Calculated properties

In experiments on C4H21NO6 (P21/m) at ambient pressure, the volume is 8.33 Å³/atom (150 K, diffraction). r2SCAN+D4 gives C4H21NO6 (space group P2_1/m) (at 1 GPa) a volume of 7.2 Å³ per atom.
LAK predicts that HgIrLi2 (space group I4/mmm) has a N(E) within ~0.2 eV of EF of 0.350 states/eV per atom.
SevenNet-l3i5 (machine-learned potential) gives Pd7Ag4 (space group C2/m) a B0 of 138 GPa.
Experimentally, CrB (Cmcm) has a volume of 8.50 Å³/atom (diffraction). PBEsol predicts that orthorhombic chromium monoboride has a volume of 8.1 Å³ per atom.